First-principles data

We ran PBE0@PBE on Zr3GeO8 [Immm] (+2% uniaxial strain along [010]) and found that its theoretical Eg is 4.58 eV.
When Sn2Sb2Te5 [R3m, no. 160] ((0001) plane strained biaxially by -1%) is calculated with r²SCAN+rVV10, the a-axis lattice constant is 4.297 Å, the lattice constant c is 55.44 Å, the crystal density is 6.288 g/cm³, the mean nearest-neighbour distance is 3.004 Å, the shortest Te–neighbor distance in the first coordination shell is 2.954 Å and the distance from tellurium to the furthest atom in its first coordination sphere is 3.374 Å.
When Ta2O5 [I4/mmm, no. 139] is calculated with PBE, the a-axis lattice constant is 5.295 Å, the lattice constant c is 9.631 Å, the crystal density is 5.436 g/cm³ and the mean nearest-neighbour distance is 1.923 Å. In the lab, Ta2O5 (phase not stated) shows a density of 8.2 g/cm³ (printed as specific gravity).
We ran PBE on double perovskite Cs2NaScCl6 [Fm-3m, no. 225] and found that its theoretical Eg (direct) is 3.890 eV.
We ran PBEsol on LaLuO3 [P3m1, no. 156] and found that its second-order elastic constant C33 is 158.7 GPa, its second-order elastic constant C44 is 73.48 GPa, its polycrystalline Poisson's ratio ν (Hill average) is 0.397, its vL (polycrystal) is 4.565 km s⁻¹, its shear sound speed (polycrystalline) is 1.885 km s⁻¹ and its Debye temperature derived from elastic moduli is 262.9 K.
When WNbSe2Te2 [P3m1, no. 156] ((0001) plane strained biaxially by +1.6%) is calculated with rev-vdW-DF2 (remark: doubtful), the electronic DOS in a window of about ±0.4 eV centered on the Fermi energy is 0.476 states/eV per atom.
When Zn3P2O8 [C2/c] (+2.4% uniaxial strain along [010]) is calculated with PBE, the V/N is 13.8 Å3/atom. When unstrained Zn3P2O8 (C2/c) is measured, the volume is 12.80 Å³/atom (diffraction).
We ran PBEsol on Cu2Sb3Sn [Amm2, no. 38] (under an applied pressure of 1.5 GPa) and found that its electronic DOS in a window of about ±0.2 eV centered on the Fermi energy is 0.444 states/eV per atom.